DFT (PBE) run on ZrSi2O6 (space group C222) finished: volume per atom = 17.5 Å3/atom
PET-OMat-S (machine-learned potential) run on vacancy-ordered double perovskite cesium hexachloroplatinate (space group Fm-3m) finished: volume per atom = 32.9 Å3/atom [measured: volume = 29.41 Å³/atom (diffraction)]